Q: What does DFT (PBEsol) give for CdPb₃SeTe₃ [Amm2]?
A: The cell volume per atom is 31.5 A^3/atom.

Task: estimate the GFN1-xTB (tight binding) result for NbMoS4 [P-6m2].
Answer: cell volume per atom 17.0 A^3/atom

Q: What does DFT (PBEsol) give for InAl₅As₃P₃ [P1]?
A: The cell volume per atom is 22.4 A^3/atom.

Experimentally, YVO4 (I41/amd) has a volume of 13.28 Å³/atom (diffraction).
Task: estimate the PET-OMat-S+D3(BJ) (machine-learned potential) result for yttrium orthovanadate [I4₁/amd].
Answer: cell volume per atom 13.5 A^3/atom

In experiments on ZnTe (P63mc), the volume is 27.59 Å³/atom (diffraction).
Q: What does DFT (PBEsol) give for wurtzite ZnTe [P63mc]?
A: The cell volume per atom is 27.9 A^3/atom.

Q: What does DFT (PBEsol) give for chalcopyrite SnBeAs₂ [I4̄2d]?
A: The cell volume per atom is 21.9 A^3/atom.

Q: What does DFT (r2SCAN) give for ordered In₀.₇₅Ga₀.₂₅N [P4̄3m]?
A: The cell volume per atom is 14.4 A^3/atom.

Task: estimate the DFT (PBEsol) result for ordered Sc₀.₅Al₀.₅N [Cm].
Answer: cell volume per atom 11.8 A^3/atom

Task: estimate the DFT (PBEsol) result for ordered ZnS₀.₆Se₀.₄ [C2].
Answer: cell volume per atom 20.4 A^3/atom

Experiment gives RuSe2 (Pa-3) a volume of 17.41 Å³/atom (diffraction).
Task: estimate the DFT (LDA) result for pyrite-type ruthenium diselenide.
Answer: cell volume per atom 17.4 A^3/atom

Q: What does DFT (PBE) give for ordered Mg₀.₂₅Zn₀.₇₅Se [Pm3̄m]?
A: The cell volume per atom is 19.8 A^3/atom.

Q: What does PET-OMAD-S (machine-learned potential) give for CSi5 [I-4m2]?
A: The cell volume per atom is 16.3 A^3/atom.